First-principles data

Calculations on rhombohedral GaAg2PtSc4 [R-3m] with DFT-r2SCAN yield a theoretical band gap of 0.00 eV.
With r²SCAN+D3(BJ), we obtain for trigonal Mg2SiS4 [P-3m1] (+1% uniaxial strain along [11-20]) a mean electron effective mass of 0.34 m_e.
Calculations on Rb2CaBr4 [I4/mmm] with PET-OMat-S (machine-learned potential) yield an elastic constant C44 of 4.71 GPa, a Poisson's ratio (Hill average) of 0.297, a longitudinal speed of sound in a polycrystal of 2.794 km/s, a transverse speed of sound in a polycrystal of 1.501 km/s and an elastic Debye temperature of 145.1 K.
With optB88-vdW, we obtain for rhombohedral Ga3AsTe3 [R3m] (at 3 GPa) a density of states within about 0.2 eV of the Fermi level of 0.345 states/eV per atom.
With r²SCAN+D3(BJ), we obtain for monoclinic ordered HfSe1.25S0.75 [Pm] (Pm order with 46% unlike pairs) a volume of 24.5 Å³/atom.
With HSE06+D3(BJ), we obtain for tetragonal TaS2 (tantalum disulfide) [P42/mnm] a volume of 19.3 Å³/atom. Experiment gives TaS2 (Fmm2) a volume of 35.06 Å³/atom (diffraction).
Calculations on rhombohedral ordered Sn1.5Si1.5C4 [R3m] (at 6 GPa) with DFT-HSE06 yield a theoretical band gap of 0.00 eV.
With SOGGA, we obtain for tetragonal Al6CrHf [P4/mmm] (spins 120° spiral) a net magnetic moment of 0.00 μB/atom.
Calculations on cubic WYF6 [Fm-3m] with SCAN+rVV10 yield a theoretical band gap of 0.00 eV.
Calculations on tetragonal AlHg2LiSe4 [I-4] with SevenNet-l3i5 (machine-learned potential) yield a volume of 27.0 Å³/atom.
With DFT-HSE06, we obtain for monoclinic Ti6C3N2 [C2/m] (-3% biaxial strain in the (010) plane, other dimensions held) a density of states within about 0.4 eV of the Fermi level of 0.258 states/eV per atom.
Calculations on tetragonal palladium(II) fluoride (started as Pnnm) with vdW-DF2 yield a formation energy of -1.40 eV/atom. Experimentally, PdF2 (P42/mnm) has a formation enthalpy of -495 kJ/mol, or -1.71 eV per atom (at 298 K, by solution calorimetry).
With HSE06+D3(BJ), we obtain for SO3 [P21/c] a theoretical smallest direct gap of 7.599 eV.
Calculations on orthorhombic ZnCo2Sc2 [Immm] with DFT-r2SCAN yield a formation energy of -0.27 eV/atom.
Calculations on L12 Pd3Ti with DFT (LDA) yield a volume of 14.1 Å³/atom. Experimentally, Pd3Ti (Pm-3m) has a volume of 13.94 Å³/atom (diffraction).
With DFT-r2SCAN, we obtain for cubic HgCsCl3 [Pm-3m] (on the lattice of CsPbCl3) a longitudinal speed of sound in a polycrystal of 2.197 km/s, a transverse speed of sound in a polycrystal of 1.264 km/s and an elastic Debye temperature of 126.0 K.